| crystal | symmetry | system | functional | remark | formation energy [eV per atom] | lab value |
|---|---|---|---|---|---|---|
| anti-CdCl2-type Cs2O | - | - | TPSS | doubtful: it includes the strain energy of another functional's geometry | -1.0 | formation enthalpy -346 kJ/mol, or -1.195 eV/atom (hexagonal, 298 K) |
| Ba3SrSc2Nb2O12 | P4mm, tetragonal | - | MACE-MPA-0 (machine-learned potential) | - | -3.2 | - |
| Al3GaO6 | Cm | - | revPBE+D3 | - | -2.7 | - |
| ordered In0.5Ga0.5S | - | ultrathin sheet | PET-MAD-S 1.6 (machine-learned potential) | - | -0.7 | - |
| Ge9Sn2Si | Cm, monoclinic | - | PBEsol | - | 0.1 | - |
| PtPdNi2Si2Ge2 | Pm, monoclinic | - | MACE-MPA-0 (machine-learned potential) | - | -0.5 | - |
| ordered Ga0.2Al0.8Sb | Imm2, orthorhombic | - | PBE+D3 | doubtful: it includes the strain energy of another functional's geometry | -0.1 | - |
| beta-SbO2 | C2/c, monoclinic | - | LAK | doubtful: it includes the strain energy of another functional's geometry | -1.7 | Sb2O4 (phase not stated): formation enthalpy -907.5 kJ/mol (298 K) |
| L10 NiPt | - | - | LDA | doubtful: it includes the strain energy of another functional's geometry | 0.0 | Pt0.5Ni0.5 (alloy, Fm-3m): formation enthalpy -9.264 kJ/mol (298 K, solid solution, from solid Pt and Ni) |
| Sc2SeTe2 | R-3m, rhombohedral | ultrathin sheet, 1L | LDA | doubtful: it includes the strain energy of another functional's geometry | -1.3 | - |
| B20 PtAl | P213 | - | PBE | - | -1.0 | formation enthalpy -47.95 kcal/mol (298 K) |
| wurtzite-derived MgGeN2 | - | - | PBE | - | -0.5 | - |
| chalcopyrite BeSiAs2 | - | - | WC | doubtful: it includes the strain energy of another functional's geometry | -0.2 | - |
| InGa4Al3Sb4As4 | Pm, monoclinic | - | PET-OMat-S (machine-learned potential) | - | -0.2 | - |
| CaMnSi | P4/nmm | - | MACE-MPA-0 (machine-learned potential) | - | -0.4 | - |
| osbornite (TiN) | - | - | vdW-DF-C09 | doubtful: it includes the strain energy of another functional's geometry | -2.3 | formation enthalpy -338.1 kJ/mol (298 K) |